Q: What does PBEsol+U+D4 give for barium zinc oxysulfide (P63mc, #186) (remark: without LO-TO splitting)?
A: The highest optical phonon frequency at Γ is 599 cm^-1.

Q: What does DFT-PBEsol give for lead tin oxide (Pb3SnO) (Pm-3m, #221) (on the lattice of Ca3SnO) (remark: without LO-TO splitting)?
A: The highest optical phonon frequency at Γ is 219 cm^-1.

Q: What does GFN1-xTB (tight binding) give for ordered Si0.4375Ge0.5625 (P3m1, #156) (+2.4% uniaxial strain along [0001]) (remark: without LO-TO splitting)?
A: The highest optical phonon frequency at Γ is 433 cm^-1.

Task: estimate the DFT-r2SCAN result for cadmium tin oxide (CdSn2O5) (Cmcm, #63) (remark: without LO-TO splitting).
Answer: highest optical phonon frequency at Γ 744 cm^-1

Task: estimate the PET-OMAD-S (machine-learned potential) result for zirconium tantalum vanadium silicide (ZrTaVSi6) (P2, #3) (remark: without LO-TO splitting).
Answer: highest optical phonon frequency at Γ 405 cm^-1

Task: estimate the DFT-r2SCAN result for Au2ZnSiSe2S2 (C2, #5) (on the lattice of Ag2ZnSiSe2S2) (remark: without LO-TO splitting).
Answer: highest optical phonon frequency at Γ 511 cm^-1

Task: estimate the PET-OMat-S (machine-learned potential) result for copper silicide (Cu2Si) (Immm, #71) (remark: without LO-TO splitting).
Answer: highest optical phonon frequency at Γ 272 cm^-1

Task: estimate the MACE-MPA-0 (machine-learned potential) result for Sr2Cu2NiO2Se2 (I4/mmm) (remark: doubtful: it relaxed to a cell whose proportions differ from the given one's by over 8%; without LO-TO splitting).
Answer: highest optical phonon frequency at Γ 480 cm^-1

Task: estimate the MACE-MPA-0+D3(BJ) (machine-learned potential) result for CuNCO (Cmcm, #63) (remark: without LO-TO splitting).
Answer: highest optical phonon frequency at Γ 2136 cm^-1

Task: estimate the MACE-MPA-0 (machine-learned potential) result for intermetallic VPd (P4/mmm, #123) (remark: without LO-TO splitting).
Answer: highest optical phonon frequency at Γ 190 cm^-1

Q: What does DFT-PBEsol give for ordered Cs0.25K0.75H (I4/mmm, #139) (+1.6% biaxial strain in the (001) plane) (remark: without LO-TO splitting)?
A: The highest optical phonon frequency at Γ is 697 cm^-1.

Task: estimate the DFT-PBEsol result for Sc4PAsBi2 (P2/m) (at 1.5 GPa) (remark: without LO-TO splitting).
Answer: highest optical phonon frequency at Γ 310 cm^-1

Q: What does DFT-PBEsol give for ordered HgS0.25Se0.5Te0.25 (R3m, #160) (remark: without LO-TO splitting)?
A: The highest optical phonon frequency at Γ is 240 cm^-1.

Task: estimate the rigid-ion Morse (force field) result for calcium zirconium trioxide (R-3c, #167) (remark: without LO-TO splitting).
Answer: highest optical phonon frequency at Γ 928 cm^-1

Task: estimate the EAM (force field) result for intermetallic Au5Pb (R32, #155) (remark: without LO-TO splitting).
Answer: highest optical phonon frequency at Γ 125 cm^-1

Task: estimate the PET-OMAD-S+D3(BJ) (machine-learned potential) result for Li4SSe (R-3m) (remark: without LO-TO splitting).
Answer: highest optical phonon frequency at Γ 428 cm^-1

Task: estimate the DFT-r2SCAN result for intermetallic MnCu2Ga (Fm-3m, #225) (remark: without LO-TO splitting).
Answer: highest optical phonon frequency at Γ 228 cm^-1

Q: What does PET-MAD-S 1.6 (machine-learned potential) give for zinc carbide (Zn2C) (P-3m1, #164) (remark: without LO-TO splitting)?
A: The highest optical phonon frequency at Γ is 459 cm^-1.

Q: What does DFT-r2SCAN give for BSi2P (I-42d, #122) (remark: without LO-TO splitting)?
A: The highest optical phonon frequency at Γ is 765 cm^-1.

Q: What does DFT-PBEsol give for Ga5AlAs2Sb4 (P3m1) (remark: without LO-TO splitting)?
A: The highest optical phonon frequency at Γ is 322 cm^-1.

Task: estimate the optB86b-vdW result for rhombohedral tungsten(IV) sulfide (remark: without LO-TO splitting).
Answer: highest optical phonon frequency at Γ 428 cm^-1
Experimentally, WS2 (P63/mmc) has a highest zone-centre phonon of 438 cm⁻¹ (at 300 K, by infrared reflectance, on a pressed pellet).

Q: What does DFT-PBEsol give for HgBe4S5 (I-4m2) (-2% uniaxial strain along [110]) (remark: without LO-TO splitting)?
A: The highest optical phonon frequency at Γ is 641 cm^-1.

Task: estimate the DFT-PBEsol result for stannite-type CZGeSe (+2% biaxial strain in the (001) plane, other dimensions held) (remark: without LO-TO splitting).
Answer: highest optical phonon frequency at Γ 246 cm^-1

Task: estimate the optPBE-vdW result for Zn2SbBr (I-42d, #122) (remark: without LO-TO splitting).
Answer: highest optical phonon frequency at Γ 230 cm^-1